| Formula | Space group | System | Theory | Theoretical E$_{g}$ [eV] | measured |
|---|---|---|---|---|---|
| Li$_{3}$VO$_{4}$ | P2/c, monoclinic | - | sX-LDA | 3.7 | Li3VO4 (Pmn21): optical gap 3.87 eV (single crystal, UV-visible transmission edge) |
| SnPt$_{3}$S$_{3}$Se$_{5}$ | Pm, monoclinic | ε$_{biax}$ = +2% in the (001) plane | r2SCAN+D3(BJ) | 0.2 | - |
| GeH$_{4}$ | I-43m, cubic | at 1 gigapascals | HSE06+D3 | 7.6 | - |
| CoPtNi$_{2}$Si$_{4}$ | Pm, monoclinic | uniaxial strain ε = -2% along [100] | DFT (PBEsol) | 0.0 | - |
| MnRh$_{2}$Al$_{4}$ | P4/mmm, tetragonal | - | r2SCAN+SOC | 0.0 | - |
| Hf$_{6}$ZrTiN$_{2}$ | P4/mmm, tetragonal | P4/mmm ordering, 33% unlike pairs | hybrid DFT (HSE06) | 0.0 | - |
| In$_{2}$BiSe | R-3m, rhombohedral | constrained to the In$_{2}$BiTe lattice | rMS-RPBEl | 0.0 | - |
| LuPd$_{5}$Al$_{2}$ | I4/mmm, tetragonal | - | hybrid DFT (HSE06) | 0.0 | - |
| Co$_{4}$PdCu | Cm, monoclinic | - | DFT (r2SCAN) | 0.0 | - |
| ZrMnO$_{4}$ | P2$_{1}$/c, monoclinic | constrained to the TiMnO$_{4}$ lattice | hybrid DFT (HSE06) | 2.7 | - |
| Nb$_{2}$Se$_{5}$ | Pmmn, orthorhombic | constrained to the V$_{2}$Se$_{5}$ lattice | HSE06+D3(BJ) | 0.0 | - |
| Cs$_{3}$TaSe$_{4}$ | I-42m, tetragonal | - | optB86b-vdW | 2.2 | - |
| Ti$_{3}$Sn | Cmcm, orthorhombic | at 4 gigapascals | OFR2 | 0.0 | - |
| ScPd$_{6}$Sb | P4/mmm, tetragonal | ε$_{biax}$ = -1.2% in the (100) plane | v2-sregTM | 0.0 | - |
| C | P43212 | - | DFT (r2SCAN) | 5.3 | C (diamond, Fd-3m): band gap 5.5 eV (298 K) |
| Zr$_{3}$S$_{3}$Se$_{2}$Te | Cm, monoclinic | ε$_{biax}$ = -4.5% in the (001) plane | HSE06+D3(BJ) | 0.0 | - |
| Mg4S2SeTe | P3m1 | - | HSE06+D3(BJ) | 2.3 | - |
| BeAs2 | C2/c | +1.6% biaxial strain in the (001) plane | DFT (PBEsol) | 0.2 | - |
| K$_{2}$UO$_{4}$ | I4/mmm, tetragonal | - | hybrid DFT (HSE06) | 3.9 | - |
| CeNi | Cmcm, orthorhombic | uniaxial strain ε = +1% along [010] | MGGAC | 0.0 | unstrained CeNi (Cmcm): band gap 0 eV (a metal, no gap) |
| KHg$_{4}$Bi$_{3}$ | P4/mmm, tetragonal | ε$_{biax}$ = -1.5% in the (001) plane | DFT (PBEsol) | 0.0 | - |
| Hf4TaC5 | I4/m | - | hybrid DFT (HSE06) | 0.0 | - |
| Sn$_{3}$Pb$_{3}$C$_{4}$Ge$_{2}$ | Pmm2, orthorhombic | uniaxial strain ε = -1% along [100] | hybrid DFT (HSE06) | 0.0 | - |
| Ba$_{3}$MnSb$_{2}$O$_{6}$ | P-3m1, trigonal | at 6 gigapascals | hybrid DFT (HSE06) | 0.0 | - |